Q: What does DFT (PBEsol) give for the (100) surface of PdCo2Ge2 (P4/mbm) (13.6 Å film)?
A: The net magnetization is 0.09 μB/atom.

Q: What does HSE06 hybrid DFT give for the (010) surface of Zr2CoS4 (Cm) (8.9 Å film)?
A: The net magnetization is 0.20 μB/atom.

Q: What does DFT (PBEsol) give for the IrCoGa2(110) surface (P4/mmm) (4.2-Å-thick slab)?
A: The net magnetization is 0.31 μB/atom.

Q: What does mBEEF give for the MnCo2(010) surface (Cmcm) (19.0-Å-thick slab) (remark: doubtful)?
A: The net magnetization is 2.22 μB/atom.

Q: What does BEEF-vdW give for Co3Pt5 (P4/mmm)?
A: The net magnetization is 0.94 μB/atom.

Task: estimate the r2SCAN meta-GGA result for the (110) surface of ScTa4Fe5 (P4/mmm) (4.3 Å film).
Answer: net magnetization 0.46 μB/atom

Q: What does r2SCAN meta-GGA give for the GdS2(001) surface (P21/c) (3.9-Å-thick slab)?
A: The net magnetization is 2.33 μB/atom.

Task: estimate the r2SCAN meta-GGA result for the (11-20) surface of IrCo3Ni2 (P3m1) (6.4 Å film).
Answer: net magnetization 1.32 μB/atom

Task: estimate the DFT (PBEsol) result for the Ni3Fe(0001) surface (P63/mmc) (6.0-Å-thick slab).
Answer: net magnetization 1.17 μB/atom

Task: estimate the r2SCAN meta-GGA result for a (100)-oriented film of CaFeNiAs2 (with a thickness of about 8 Å) (remark: not the ground state).
Answer: net magnetization 0.56 μB/atom

Q: What does DFT (PBEsol) give for Ti4CoAg3 (P4/mmm) (remark: doubtful: it relaxed to a cell whose proportions differ from the given one's by over 8%)?
A: The net magnetization is 0.10 μB/atom.

Q: What does HSE06 hybrid DFT give for the FeCo3Pd3(010) surface (Imm2) (3.5-Å-thick slab)?
A: The net magnetization is 1.52 μB/atom.

Task: estimate the HSE06 hybrid DFT result for the (100) surface of Co3B (Pnma) (10.2 Å film).
Answer: net magnetization 1.31 μB/atom

Q: What does DFT (PBEsol) give for Fe8Ga (I4/mmm)?
A: The net magnetization is 1.79 μB/atom.

Q: What does HSE06 hybrid DFT give for the (11-20) surface of Cu2FeAlO4 (P-3m1) (5.6 Å film)?
A: The net magnetization is 0.62 μB/atom.

Task: estimate the DFT-LDA result for UPt3 (P63/mmc).
Answer: net magnetization 0.25 μB/atom

Q: What does DFT (PBEsol) give for the HfCrP(001) surface (Pnma) (14.9-Å-thick slab)?
A: The net magnetization is 0.15 μB/atom.

Task: estimate the r2SCAN meta-GGA result for the (101) surface of CrPt5 (P4/mmm) (10.6 Å film).
Answer: net magnetization 0.51 μB/atom

Q: What does MVS give for TbRh2Ge2 (I4/mmm)?
A: The net magnetization is 1.25 μB/atom.
Experiment gives TbRh2Ge2 (I4/mmm) a saturation moment per atom of 1.76 μB (in a saturating field, 1.5 K, extraction magnetometry).

Task: estimate the optB86b-vdW+U result for CaMnCl4 (P2/m).
Answer: net magnetization 0.83 μB/atom

Task: estimate the r2SCAN meta-GGA result for the UPd2Ge2(100) surface (I4/mmm) (4.1-Å-thick slab) (remark: not the ground state).
Answer: net magnetization 0.62 μB/atom

Task: estimate the HSE06 hybrid DFT result for the (11-20) surface of Mn2AuC (R-3m) (8.6 Å film).
Answer: net magnetization 1.64 μB/atom

Q: What does r2SCAN+rVV10 give for FePtNi2 (I-4m2)?
A: The net magnetization is 1.24 μB/atom.

Task: estimate the r2SCAN meta-GGA result for a (110) film of CoV (about 10 Å thick, with Fe for the outermost Co) (remark: doubtful).
Answer: net magnetization 0.50 μB/atom

Task: estimate the HSE06+D3(BJ) result for an atomically thin sheet of PdV2Te6 (C2/m) (layer number N = 1).
Answer: net magnetization 0.37 μB/atom

Q: What does r2SCAN+rVV10 give for the Co4Ni3(100) surface (Immm) (6.1-Å-thick slab)?
A: The net magnetization is 1.45 μB/atom.

Q: What does DFT-LDA give for CaCoMnGe2 (I-4m2)?
A: The net magnetization is 0.44 μB/atom.

Task: estimate the HSE12s result for LiMnPt2Sn2 (P-4m2).
Answer: net magnetization 0.76 μB/atom

Q: What does DFT (PBEsol) give for the ZrNbMn2(110) surface (P4/mmm) (8.7-Å-thick slab)?
A: The net magnetization is 0.47 μB/atom.

Task: estimate the HSE06 hybrid DFT result for BaCaIr2O8 (C2).
Answer: net magnetization 0.17 μB/atom

Q: What does HISS give for the Fe2Al(110) surface (I4/mmm) (10.1-Å-thick slab)?
A: The net magnetization is 1.93 μB/atom.

Task: estimate the r2SCAN meta-GGA result for the V2TaNbO8(001) surface (Immm) (10.0-Å-thick slab).
Answer: net magnetization 0.33 μB/atom